Calculated properties

Compound & Symmetry & System & measured & Functional & Cell volume per atom [Å3/atom] \\
\hline
RbCd4As3 & R-3m & +2% biaxial strain in the (0001) plane & unstrained RbCd4As3 (R-3m): volume = 26.70 Å³/atom (200 K, diffraction) & DFT (LDA) & 26 \\
MoMnN (molybdenum manganese nitride) & No. 13 & - & - & PET-OMat-S (machine-learned potential) & 11 \\
CdSb-type ZnSb & - & - & volume = 24.41 Å³/atom (diffraction) & DFT-PBEsol & 24 \\
Cu2CdSnO4 & P-3m1 & - & - & DFT-PBEsol & 14 \\